Calculated properties

* Ti6Ge5 (Ibam): DFT-PBEsol E_f -0.74 eV per atom; vs measured: formation enthalpy -0.7265 eV/atom (powder, 298 K, Knudsen effusion mass spectrometry)
* chalcopyrite AgGaSe2 (I-42d), temperature: 300, doping: 20: r²SCAN's bands with HSE06's correction to the gap (with spin-orbit coupling) calculated band gap with SOC (negative for band overlap) 1.36 eV
* YHf4N6 (C2/m): DFT (r2SCAN) volume 13.0 Å^3/atom
* In9As8N (P1): DFT (r2SCAN) bulk modulus 62 GPa
* LaAsTe (Pnma), temperature: 300: Boltzmann equation in r²SCAN average lattice thermal conductivity at room temperature from the Boltzmann transport equation with r2SCAN 3.99 W/(m K), lowest principal lattice thermal conductivity at room temperature from the phonon Boltzmann equation with r2SCAN force constants 2.82 W/(m K), anisotropy factor κ_lat(max)/κ_lat(min) at room temperature from the BTE with the r2SCAN meta-GGA 1.96, r2SCAN BTE mode-averaged phonon linewidth normalized by frequency at room temperature 1.02 %, coherence fraction κC/(κP + κC) at room temperature from r2SCAN BTE calculations 2.84 %
* ordered In2TeSe1.875S0.125 (Cm): HSEsol calculated fundamental gap including spin–orbit effects 2.02 eV, density 4.98 g/cm^3, formation energy with respect to competing phases 2 meV per atom
* Nd4Mg3Co2 (P2/m): DFT (r2SCAN) (remark: 4f moments left out; the magnetic order is undecided) maximum on-site magnetic moment 1.35 Bohr magnetons, magnetization 0.00 T, absolute spin polarisation at the Fermi level 0.00 %, E(lowest non-FM order) − E(FM) -1 meV per magnetic atom
* cubic gallium monoarsenide, elements: metals: DFT (r2SCAN) lowest antisite pair formation energy 2.64 eV
* Fe4Al3 (I4/mmm), (001) slab: DFT (r2SCAN) r2SCAN E_ads(N2, molecular) -0.72 eV
* two-layer pseudowollastonite (CaSiO3) (C2/c): DFT (r2SCAN) volume 13.2 Å^3/atom; vs measured: volume 13.27 Å³/atom (diffraction)
* Pt2ZnAl (P4/mmm), (102) slab: RPBE (remark: on (102), next to Pt) RPBE energy barrier for dissociative chemisorption of H2(g) 0.51 eV, ETS for H2 dissociation in RPBE 0.51 eV, final-state energy EFS for H2 dissociation (adjacent fragments, RPBE) -0.17 eV
* C40 tantalum digermanide: r²SCANh volume 15.9 Å^3/atom; vs measured: volume 15.79 Å³/atom (diffraction)